## HgCd$_2$ZnSe$_4$ [P-42m], temperature: 300
Boltzmann equation in r2SCAN+rVV10 results
average κ$_L$ at room temperature (BTE, r2SCAN): 1.28 W m-1 K-1
300 K lattice thermal conductivity (LTC) in the lowest-κ direction from r2SCAN Boltzmann transport calculations: 1.23 W m-1 K-1
max-to-min anisotropy ratio of the phonon thermal conductivity at room temperature from r²SCAN BTE calculations: 1.13
mean fractional phonon linewidth ⟨Γ/ω⟩ at room temperature from vdW-corrected r²SCAN: 3.9 %
coherence fraction κ$_C$/(κ$_P$ + κ$_C$) at room temperature from r2SCAN BTE calculations: 9.01 %

## Ag2InGaTe3Se [P1], temperature: 300
Boltzmann equation in r2SCAN results
average κ$_L$ at room temperature (BTE, r2SCAN): 1.17 W m-1 K-1
300 K lattice thermal conductivity (LTC) in the lowest-κ direction from r2SCAN Boltzmann transport calculations: 1.13 W m-1 K-1
max-to-min anisotropy ratio of the phonon thermal conductivity at room temperature from r²SCAN BTE calculations: 1.08
average phonon linewidth-to-frequency ratio at room temperature from the Boltzmann transport equation with r2SCAN: 4.62 %
coherence fraction κ$_C$/(κ$_P$ + κ$_C$) at room temperature from r2SCAN BTE calculations: 7.11 %

## ZnGaPS [R3m], temperature: 300, grain: 20
Boltzmann equation in r2SCAN results
average κ$_L$ at room temperature (BTE, r2SCAN): 24.43 W m-1 K-1
300 K lattice thermal conductivity (LTC) in the lowest-κ direction from r2SCAN Boltzmann transport calculations: 20.31 W m-1 K-1
max-to-min anisotropy ratio of the phonon thermal conductivity at room temperature from r²SCAN BTE calculations: 1.30
average phonon linewidth-to-frequency ratio at room temperature from the Boltzmann transport equation with r2SCAN: 1.32 %
coherence fraction κ$_C$/(κ$_P$ + κ$_C$) at room temperature from r2SCAN BTE calculations: 1.60 %
direction-averaged κ$_L$ (r2SCAN, 300 K, 20 nm grains): 4.03 W m-1 K-1

## EuTa$_2$WS$_6$ [P-6], temperature: 300
Boltzmann equation in r2SCAN results
remark: without scattering by spins
average κ$_L$ at room temperature (BTE, r2SCAN): 12.77 W m-1 K-1
r2SCAN phonon thermal conductivity κ$_{ph}$ in the direction of poorest heat conduction at room temperature: 4.09 W m-1 K-1
lattice thermal conductivity anisotropy κ$_{max}$/κ$_{min}$ at room temperature (r2SCAN): 4.2

## Ag2CdSnTe4 [I-4], temperature: 300
Boltzmann equation in r2SCAN results
average κ$_L$ at room temperature (BTE, r2SCAN): 1.44 W m-1 K-1
300 K lattice thermal conductivity (LTC) in the lowest-κ direction from r2SCAN Boltzmann transport calculations: 1.42 W m-1 K-1
max-to-min anisotropy ratio of the phonon thermal conductivity at room temperature from r²SCAN BTE calculations: 1.05
average phonon linewidth-to-frequency ratio at room temperature from the Boltzmann transport equation with r2SCAN: 5.60 %
coherence fraction κ$_C$/(κ$_P$ + κ$_C$) at room temperature from r2SCAN BTE calculations: 5.92 %

## CuNb$_3$O$_8$ [P-1], temperature: 300
Boltzmann equation in r2SCAN results
average κ$_L$ at room temperature (BTE, r2SCAN): 5.79 W m-1 K-1
r2SCAN phonon thermal conductivity κ$_{ph}$ in the direction of poorest heat conduction at room temperature: 2.75 W m-1 K-1
lattice thermal conductivity anisotropy κ$_{max}$/κ$_{min}$ at room temperature (r2SCAN): 2.9
mean phonon Γ/ω (r2SCAN, 300 K): 2.5 %
coherence fraction κ$_C$/(κ$_P$ + κ$_C$) at room temperature from r2SCAN BTE calculations: 10.43 %

## KBa$_3$Sn$_5$SbO$_{16}$ [P2$_1$/m], temperature: 300
Boltzmann equation in r2SCAN results
average κ$_L$ at room temperature (BTE, r2SCAN): 3.51 W m-1 K-1
r2SCAN phonon thermal conductivity κ$_{ph}$ in the direction of poorest heat conduction at room temperature: 1.62 W m-1 K-1
lattice thermal conductivity anisotropy κ$_{max}$/κ$_{min}$ at room temperature (r2SCAN): 3.1
mean phonon Γ/ω (r2SCAN, 300 K): 2.0 %

## Sn2SeS [Pmn21], temperature: 300
Boltzmann equation in r2SCAN+rVV10 results
average κ$_L$ at room temperature (BTE, r2SCAN): 1.73 W m-1 K-1
300 K lattice thermal conductivity (LTC) in the lowest-κ direction from r2SCAN Boltzmann transport calculations: 0.71 W m-1 K-1
max-to-min anisotropy ratio of the phonon thermal conductivity at room temperature from r²SCAN BTE calculations: 4.27
average phonon linewidth-to-frequency ratio at room temperature from the Boltzmann transport equation with r2SCAN: 2.09 %
coherence fraction κ$_C$/(κ$_P$ + κ$_C$) at room temperature from r2SCAN BTE calculations: 4.19 %

## MgMn$_2$Se$_2$S [P3m1], temperature: 300
Boltzmann equation in r2SCAN results
remark: without scattering by spins
average κ$_L$ at room temperature (BTE, r2SCAN): 7.98 W m-1 K-1
r2SCAN phonon thermal conductivity κ$_{ph}$ in the direction of poorest heat conduction at room temperature: 5.89 W m-1 K-1
lattice thermal conductivity anisotropy κ$_{max}$/κ$_{min}$ at room temperature (r2SCAN): 1.5

## zinc-blende GaN [F-43m], temperature: 300, grain: 20
Boltzmann equation in r2SCAN results
average κ$_L$ at room temperature (BTE, r2SCAN): 223.97 W m-1 K-1
300 K lattice thermal conductivity (LTC) in the lowest-κ direction from r2SCAN Boltzmann transport calculations: 223.97 W m-1 K-1
max-to-min anisotropy ratio of the phonon thermal conductivity at room temperature from r²SCAN BTE calculations: 1.00
average phonon linewidth-to-frequency ratio at room temperature from the Boltzmann transport equation with r2SCAN: 0.16 %
coherence fraction κ$_C$/(κ$_P$ + κ$_C$) at room temperature from r2SCAN BTE calculations: 0.55 %
direction-averaged κ$_L$ (r2SCAN, 300 K, 20 nm grains): 22.5 W m-1 K-1
lab value: GaN (P63mc): thermal conductivity = 2 W/(cm K) (300 K)

## AuAsTe [C2/c], temperature: 300
Boltzmann equation in r2SCAN+rVV10 results
average κ$_L$ at room temperature (BTE, r2SCAN): 3.77 W m-1 K-1
300 K lattice thermal conductivity (LTC) in the lowest-κ direction from r2SCAN Boltzmann transport calculations: 1.95 W m-1 K-1
max-to-min anisotropy ratio of the phonon thermal conductivity at room temperature from r²SCAN BTE calculations: 2.60
average phonon linewidth-to-frequency ratio at room temperature from the Boltzmann transport equation with r2SCAN: 0.85 %
coherence fraction κ$_C$/(κ$_P$ + κ$_C$) at room temperature from r2SCAN BTE calculations: 1.61 %

## ZrBr$_2$ (zirconium dibromide) [P6$_3$/mmc], temperature: 300
Boltzmann equation in r2SCAN+rVV10 results
average κ$_L$ at room temperature (BTE, r2SCAN): 14.77 W m-1 K-1
300 K lattice thermal conductivity (LTC) in the lowest-κ direction from r2SCAN Boltzmann transport calculations: 1.50 W m-1 K-1
max-to-min anisotropy ratio of the phonon thermal conductivity at room temperature from r²SCAN BTE calculations: 14.31
average phonon linewidth-to-frequency ratio at room temperature from the Boltzmann transport equation with r2SCAN: 0.51 %
coherence fraction κ$_C$/(κ$_P$ + κ$_C$) at room temperature from r2SCAN BTE calculations: 0.16 %

## AlWO4 [C2/m], temperature: 300
Boltzmann equation in r2SCAN results
average κ$_L$ at room temperature (BTE, r2SCAN): 33.89 W m-1 K-1
300 K lattice thermal conductivity (LTC) in the lowest-κ direction from r2SCAN Boltzmann transport calculations: 19.57 W m-1 K-1
max-to-min anisotropy ratio of the phonon thermal conductivity at room temperature from r²SCAN BTE calculations: 2.41
average phonon linewidth-to-frequency ratio at room temperature from the Boltzmann transport equation with r2SCAN: 0.87 %
coherence fraction κ$_C$/(κ$_P$ + κ$_C$) at room temperature from r2SCAN BTE calculations: 1.39 %

## AlSi$_2$C$_2$N [P3m1], temperature: 300, grain: 20
Boltzmann equation in r2SCAN results
average κ$_L$ at room temperature (BTE, r2SCAN): 264.95 W m-1 K-1
300 K lattice thermal conductivity (LTC) in the lowest-κ direction from r2SCAN Boltzmann transport calculations: 214.00 W m-1 K-1
max-to-min anisotropy ratio of the phonon thermal conductivity at room temperature from r²SCAN BTE calculations: 1.36
average phonon linewidth-to-frequency ratio at room temperature from the Boltzmann transport equation with r2SCAN: 0.16 %
coherence fraction κ$_C$/(κ$_P$ + κ$_C$) at room temperature from r2SCAN BTE calculations: 0.19 %
direction-averaged κ$_L$ (r2SCAN, 300 K, 20 nm grains): 30.5 W m-1 K-1

## Mg2B2O5 [P-1], temperature: 300
Boltzmann equation in r2SCAN results
average κ$_L$ at room temperature (BTE, r2SCAN): 10.94 W m-1 K-1
r2SCAN phonon thermal conductivity κ$_{ph}$ in the direction of poorest heat conduction at room temperature: 8.42 W m-1 K-1
lattice thermal conductivity anisotropy κ$_{max}$/κ$_{min}$ at room temperature (r2SCAN): 1.6
mean phonon Γ/ω (r2SCAN, 300 K): 1.3 %
coherence fraction κ$_C$/(κ$_P$ + κ$_C$) at room temperature from r2SCAN BTE calculations: 5.00 %

## Zn$_3$GaSbTe$_3$ [Pmm2], temperature: 300, grain: 50
Boltzmann equation in r2SCAN+rVV10 results
average κ$_L$ at room temperature (BTE, r2SCAN): 13.20 W m-1 K-1
300 K lattice thermal conductivity (LTC) in the lowest-κ direction from r2SCAN Boltzmann transport calculations: 12.13 W m-1 K-1
max-to-min anisotropy ratio of the phonon thermal conductivity at room temperature from r²SCAN BTE calculations: 1.18
average phonon linewidth-to-frequency ratio at room temperature from the Boltzmann transport equation with r2SCAN: 0.93 %
coherence fraction κ$_C$/(κ$_P$ + κ$_C$) at room temperature from r2SCAN BTE calculations: 0.70 %
direction-averaged lattice thermal conductivity κ$_L$ for 50 nm grains at room temperature from dispersion-corrected r2SCAN: 4.1 W m-1 K-1

## Cu$_2$GaAlO$_4$ [R-3m], temperature: 300
Boltzmann equation in r2SCAN results
average κ$_L$ at room temperature (BTE, r2SCAN): 39.27 W m-1 K-1
r2SCAN phonon thermal conductivity κ$_{ph}$ in the direction of poorest heat conduction at room temperature: 27.1 W m-1 K-1
max-to-min anisotropy ratio of the phonon thermal conductivity at room temperature from r²SCAN BTE calculations: 2.35
average phonon linewidth-to-frequency ratio at room temperature from the Boltzmann transport equation with r2SCAN: 1.66 %
coherence fraction κ$_C$/(κ$_P$ + κ$_C$) at room temperature from r2SCAN BTE calculations: 0.78 %

## Sr$_3$LaBi$_3$ [P2$_1$3], temperature: 300
Boltzmann equation in r2SCAN+rVV10 results
average κ$_L$ at room temperature (BTE, r2SCAN): 1.15 W m-1 K-1
300 K lattice thermal conductivity (LTC) in the lowest-κ direction from r2SCAN Boltzmann transport calculations: 1.15 W m-1 K-1
max-to-min anisotropy ratio of the phonon thermal conductivity at room temperature from r²SCAN BTE calculations: 1.00
average phonon linewidth-to-frequency ratio at room temperature from the Boltzmann transport equation with r2SCAN: 1.50 %
coherence fraction κ$_C$/(κ$_P$ + κ$_C$) at room temperature from r2SCAN BTE calculations: 17.21 %

## ordered Ge$_{0.5}$Si$_{0.5}$O$_2$ [Cmmm], temperature: 300
Boltzmann equation in r2SCAN results
average κ$_L$ at room temperature (BTE, r2SCAN): 52.59 W m-1 K-1
r2SCAN phonon thermal conductivity κ$_{ph}$ in the direction of poorest heat conduction at room temperature: 40.9 W m-1 K-1
max-to-min anisotropy ratio of the phonon thermal conductivity at room temperature from r²SCAN BTE calculations: 1.68
average phonon linewidth-to-frequency ratio at room temperature from the Boltzmann transport equation with r2SCAN: 0.70 %
coherence fraction κ$_C$/(κ$_P$ + κ$_C$) at room temperature from r2SCAN BTE calculations: 0.70 %

## monoclinic GaAlO$_3$, temperature: 300, grain: 20
Boltzmann equation in r2SCAN results
average κ$_L$ at room temperature (BTE, r2SCAN): 26.63 W m-1 K-1
300 K lattice thermal conductivity (LTC) in the lowest-κ direction from r2SCAN Boltzmann transport calculations: 19.61 W m-1 K-1
max-to-min anisotropy ratio of the phonon thermal conductivity at room temperature from r²SCAN BTE calculations: 1.88
average phonon linewidth-to-frequency ratio at room temperature from the Boltzmann transport equation with r2SCAN: 0.91 %
coherence fraction κ$_C$/(κ$_P$ + κ$_C$) at room temperature from r2SCAN BTE calculations: 1.05 %
direction-averaged κ$_L$ (r2SCAN, 300 K, 20 nm grains): 8.1 W m-1 K-1

## NaCaTi$_2$W$_2$Co$_4$GeAs$_5$ [Pm], temperature: 300
Boltzmann equation in r2SCAN results
average κ$_L$ at room temperature (BTE, r2SCAN): 8.03 W m-1 K-1
r2SCAN phonon thermal conductivity κ$_{ph}$ in the direction of poorest heat conduction at room temperature: 2.38 W m-1 K-1
lattice thermal conductivity anisotropy κ$_{max}$/κ$_{min}$ at room temperature (r2SCAN): 4.7
mean phonon Γ/ω (r2SCAN, 300 K): 0.7 %
coherence fraction κ$_C$/(κ$_P$ + κ$_C$) at room temperature from r2SCAN BTE calculations: 2.52 %

## WSeS [P-6m2], temperature: 300
Boltzmann equation in r2SCAN+rVV10 results
average κ$_L$ at room temperature (BTE, r2SCAN): 76.13 W m-1 K-1
mean fractional phonon linewidth ⟨Γ/ω⟩ at room temperature from vdW-corrected r²SCAN: 0.2 %
coherence fraction κ$_C$/(κ$_P$ + κ$_C$) at room temperature from r2SCAN BTE calculations: 0.10 %

## KSnSb [P6$_3$mc], temperature: 300
Boltzmann equation in r2SCAN results
average κ$_L$ at room temperature (BTE, r2SCAN): 2.23 W m-1 K-1
300 K lattice thermal conductivity (LTC) in the lowest-κ direction from r2SCAN Boltzmann transport calculations: 1.38 W m-1 K-1
max-to-min anisotropy ratio of the phonon thermal conductivity at room temperature from r²SCAN BTE calculations: 1.92
average phonon linewidth-to-frequency ratio at room temperature from the Boltzmann transport equation with r2SCAN: 2.25 %
coherence fraction κ$_C$/(κ$_P$ + κ$_C$) at room temperature from r2SCAN BTE calculations: 2.75 %

## rock-salt CaO [Fm-3m], temperature: 300, grain: 20
Boltzmann equation in r2SCAN results
average κ$_L$ at room temperature (BTE, r2SCAN): 28.21 W m-1 K-1
300 K lattice thermal conductivity (LTC) in the lowest-κ direction from r2SCAN Boltzmann transport calculations: 28.21 W m-1 K-1
max-to-min anisotropy ratio of the phonon thermal conductivity at room temperature from r²SCAN BTE calculations: 1.00
average phonon linewidth-to-frequency ratio at room temperature from the Boltzmann transport equation with r2SCAN: 1.51 %
coherence fraction κ$_C$/(κ$_P$ + κ$_C$) at room temperature from r2SCAN BTE calculations: 0.53 %
direction-averaged κ$_L$ (r2SCAN, 300 K, 20 nm grains): 10.2 W m-1 K-1
lab value: thermal conductivity = 30 W/(m K) (300 K)

## CsHgGaSe$_3$ [C2/c], temperature: 300
Boltzmann equation in r2SCAN+rVV10 results
average κ$_L$ at room temperature (BTE, r2SCAN): 0.54 W m-1 K-1
300 K lattice thermal conductivity (LTC) in the lowest-κ direction from r2SCAN Boltzmann transport calculations: 0.28 W m-1 K-1
max-to-min anisotropy ratio of the phonon thermal conductivity at room temperature from r²SCAN BTE calculations: 2.33
mean fractional phonon linewidth ⟨Γ/ω⟩ at room temperature from vdW-corrected r²SCAN: 4.9 %
relative coherence contribution to the lattice thermal conductivity at room temperature (dispersion-corrected r2SCAN): 34 %

## YSi$_3$O$_2$ [P-3m1], temperature: 300
Boltzmann equation in r2SCAN results
average κ$_L$ at room temperature (BTE, r2SCAN): 10.23 W m-1 K-1
r2SCAN phonon thermal conductivity κ$_{ph}$ in the direction of poorest heat conduction at room temperature: 4.99 W m-1 K-1
lattice thermal conductivity anisotropy κ$_{max}$/κ$_{min}$ at room temperature (r2SCAN): 2.6
mean phonon Γ/ω (r2SCAN, 300 K): 1.5 %
coherence fraction κ$_C$/(κ$_P$ + κ$_C$) at room temperature from r2SCAN BTE calculations: 2.67 %

## Be2TeSe [P-4m2], temperature: 300, grain: 20
Boltzmann equation in r2SCAN+rVV10 results
average κ$_L$ at room temperature (BTE, r2SCAN): 49.69 W m-1 K-1
300 K lattice thermal conductivity (LTC) in the lowest-κ direction from r2SCAN Boltzmann transport calculations: 40.94 W m-1 K-1
max-to-min anisotropy ratio of the phonon thermal conductivity at room temperature from r²SCAN BTE calculations: 1.32
average phonon linewidth-to-frequency ratio at room temperature from the Boltzmann transport equation with r2SCAN: 0.29 %
coherence fraction κ$_C$/(κ$_P$ + κ$_C$) at room temperature from r2SCAN BTE calculations: 0.09 %
direction-averaged lattice thermal conductivity κ$_L$ for 20 nm grains at room temperature from dispersion-corrected r2SCAN: 7.8 W m-1 K-1

## CaAl$_9$Bi$_2$Sb$_7$Te [R3m], temperature: 300
Boltzmann equation in r2SCAN results
average κ$_L$ at room temperature (BTE, r2SCAN): 12.75 W m-1 K-1
r2SCAN phonon thermal conductivity κ$_{ph}$ in the direction of poorest heat conduction at room temperature: 4.20 W m-1 K-1
lattice thermal conductivity anisotropy κ$_{max}$/κ$_{min}$ at room temperature (r2SCAN): 4.1
mean phonon Γ/ω (r2SCAN, 300 K): 0.3 %
coherence fraction κ$_C$/(κ$_P$ + κ$_C$) at room temperature from r2SCAN BTE calculations: 1.08 %

## zinc silicate phase II, temperature: 300
Boltzmann equation in r2SCAN results
average κ$_L$ at room temperature (BTE, r2SCAN): 10.46 W m-1 K-1
300 K lattice thermal conductivity (LTC) in the lowest-κ direction from r2SCAN Boltzmann transport calculations: 10.19 W m-1 K-1
max-to-min anisotropy ratio of the phonon thermal conductivity at room temperature from r²SCAN BTE calculations: 1.08
average phonon linewidth-to-frequency ratio at room temperature from the Boltzmann transport equation with r2SCAN: 1.31 %
coherence fraction κ$_C$/(κ$_P$ + κ$_C$) at room temperature from r2SCAN BTE calculations: 2.51 %

## NaMgAlAs$_2$ [P2/m], temperature: 300
Boltzmann equation in r2SCAN results
average κ$_L$ at room temperature (BTE, r2SCAN): 3.19 W m-1 K-1
300 K lattice thermal conductivity (LTC) in the lowest-κ direction from r2SCAN Boltzmann transport calculations: 1.25 W m-1 K-1
max-to-min anisotropy ratio of the phonon thermal conductivity at room temperature from r²SCAN BTE calculations: 3.80
average phonon linewidth-to-frequency ratio at room temperature from the Boltzmann transport equation with r2SCAN: 2.07 %
coherence fraction κ$_C$/(κ$_P$ + κ$_C$) at room temperature from r2SCAN BTE calculations: 4.50 %

## AgCuSc$_2$Te$_4$ [P3m1], temperature: 300
Boltzmann equation in r2SCAN results
average κ$_L$ at room temperature (BTE, r2SCAN): 1.49 W m-1 K-1
300 K lattice thermal conductivity (LTC) in the lowest-κ direction from r2SCAN Boltzmann transport calculations: 0.90 W m-1 K-1
max-to-min anisotropy ratio of the phonon thermal conductivity at room temperature from r²SCAN BTE calculations: 1.99
average phonon linewidth-to-frequency ratio at room temperature from the Boltzmann transport equation with r2SCAN: 4.33 %
coherence fraction κ$_C$/(κ$_P$ + κ$_C$) at room temperature from r2SCAN BTE calculations: 7.40 %

## Cs$_2$K$_2$PdPtC$_4$ [P4$_1$2$_1$2], temperature: 300
Boltzmann equation in r2SCAN results
average κ$_L$ at room temperature (BTE, r2SCAN): 1.58 W m-1 K-1
300 K lattice thermal conductivity (LTC) in the lowest-κ direction from r2SCAN Boltzmann transport calculations: 0.42 W m-1 K-1
max-to-min anisotropy ratio of the phonon thermal conductivity at room temperature from r²SCAN BTE calculations: 5.09
mean phonon Γ/ω (r2SCAN, 300 K): 4.0 %
wave-like tunneling fraction of the lattice thermal conductivity at room temperature calculated with r2SCAN: 29 %